With BLYP, we obtain for neutral Ti on the vanadium site (Ti_{V}) (site 1 of 2) in TiV5Sb2 in P-4m2 (32-site supercell, all Δμ = 0 relative to the elemental phases) (remark: doubtful: it includes the strain energy of another functional's geometry) a ΔEf of 0.05 eV.

Calculations on substitutional Si on the Ge site (Si_{Ge}) in Sc2CoAl4Ge2 in I4/mmm (site fraction 1/8) with LDA (remark: doubtful: it includes the strain energy of another functional's geometry) yield a substitution energy E_sub of 0.14 eV.

Calculations on AuSbTe in C2/c with PET-OMAD-S (machine-learned potential) (remark: doubtful: it relaxed to a cell whose proportions differ from the given one's by over 8%) yield a ΔHf of -0.10 eV atom⁻¹.

With optB88-vdW, we obtain for substitutional As on the Ge site (As_{Ge}) (site 6 of 9) in ordered Ge0.5625Si0.4375 in P3m1 (site fraction 1/27) (remark: doubtful: it includes the strain energy of another functional's geometry) a substitution energy E_sub of 0.58 eV.

Calculations on substitutional Al on the Co site (Al_{Co}) in Mn2CoB2 in Cmmm (site fraction 1/6) with r2SCAN yield a substitution energy E_sub of 0.12 eV.

Calculations on substitutional Ge on the Si site (Ge_{Si}) (6-fold site) in TiCoSi4 in R-3m (site fraction 1/16) with HSE06 (remark: doubtful: it includes the strain energy of another functional's geometry) yield a substitution energy E_sub of 0.61 eV.

With MS-PBEl, we obtain for FePd2Ni6 in C2/m a magnetic moment per atom of 0.91 Bohr magnetons per atom.

Calculations on Bi6SeS5Te3 in Cm with r2SCAN+D3(BJ) yield a CBM effective mass of 0.20 m_0.

Calculations on Si substituting for Sb in InSbTe2 in P4/mmm (1 in 8) with PBEsol (remark: doubtful) yield a substitution energy E_sub of 0.66 eV.

Calculations on Pd4Bi3 in I4/mmm with r2SCAN (remark: without LO-TO splitting) yield a highest-frequency Γ mode without LO–TO splitting of 131 cm⁻¹.

With HSE06, we obtain for substitutional Cd on the In site (Cd_{In}) (next to 2 As and 2 Sb) in In3Al3As4Sb2 in P2 (site fraction 1/6) a calculated largest gap near EF of 0.789 eV and a calculated gap between the highest occupied and lowest unoccupied levels of 0.000 eV.

With PBEsol, we obtain for Mg2GeO4 in Pbam a ΔHf of -2.35 eV atom⁻¹.

Calculations on Ta4PtNi in P4/mcc with r2SCAN yield an electronic DOS in a window of about ±0.4 eV centered on the Fermi energy of 0.808 states/eV per atom.

With r2SCAN, we obtain for a (10-11)-oriented Mo2O3 surface in R-3c (9.7 Å slab) a surface energy σ of 2.38 J/m².

Calculations on the (11-20) surface of MgCdZn2Te4 in P3m1 (8.8 Å film) with HISS yield a calculated band-gap energy of 3.20 eV.

With MACE-MPA-0 (machine-learned potential), we obtain for the (001) surface of Mg2PdSn2 in I41/amd (9.8 Å film) a surface energy σ of 0.61 J/m².

Calculations on substitutional Cl on the Se site (Cl_{Se}) (site 3 of 3) in Mg2Zn4S3Se3 in Pm (site fraction 1/6) with SevenNet-l3i5 (machine-learned potential) yield a substitution energy E_sub of 0.00 eV.

With PBEsol, we obtain for a (110)-oriented AuSnInSe3 surface in Cmcm (11.5 Å slab) a conduction band minimum below the vacuum level of 4.80 eV.

Calculations on substitutional Co on the Fe site (Co_{Fe}) in Fe2GaSi in P4/mmm (site fraction 1/16) with r2SCAN (remark: doubtful) yield an electronic DOS in a window of about ±0.4 eV centered on the Fermi energy of 0.711 states/eV per atom, a near-EF spin polarization of -2.70 %, a cell spin magnetic moment of 0.208 μB and a highest spin magnetic moment among all atomic sites of 0.828 μB.

Calculations on substitutional Ge on the Ga site (Ge_{Ga}) (site 3 of 3) in ordered In0.625Ga0.375Sb in P1 (site fraction 1/6) with r2SCAN (remark: doubtful) yield a substitution energy E_sub of 1.07 eV.

Calculations on a (010)-oriented Sc2FeC2 surface in C2/m (9.2 Å slab) with PBEsol yield a surface energy σ of 1.55 J/m².

When CdI2 (4-layer polytype, P-3m1) is measured, the smallest direct gap is 3.6 eV (film, 150 nm, 295 K, optical absorption). Calculations on a two-dimensional crystal of 16H polytype of CdI2 in P6_3mc (3 monolayers) with HSE12s yield a calculated minimum direct band gap of 3.564 eV.

Calculations on a (010)-oriented double perovskite MgLa2PtO6 surface (11.3 Å slab) with EV93 yield an ionization energy of 4.53 eV.

Calculations on neutral Ta on the Ti site (Ta_{Ti}) in Ba2TiTaO6 in Fm-3m (40-site supercell, all Δμ = 0 relative to the elemental phases) with r2SCAN (remark: doubtful) yield a ΔEf of 1.66 eV.